Calculated properties

Q: What does r²SCAN give for WRu2Ni (P4/mmm)?
A: The atomic volume is 13.4 Å^3/atom.

Task: estimate the PET-OMAD-S+D3(BJ) (machine-learned potential) result for C4H8N2OS (P2_1/c) (at 2 GPa).
Answer: atomic volume 8.0 Å^3/atom
Measurements on C4H8N2OS (P21/c) at ambient pressure find a volume of 10.29 Å³/atom (298 K, diffraction).

Q: What does HSE03 give for face-centered cubic metallic lithium?
A: The atomic volume is 20.4 Å^3/atom.
When Li (Fm-3m) is measured, the volume is 21.35 Å³/atom (diffraction).

Q: What does mBEEF give for Nb6AlSn (Pm-3)?
A: The atomic volume is 17.6 Å^3/atom.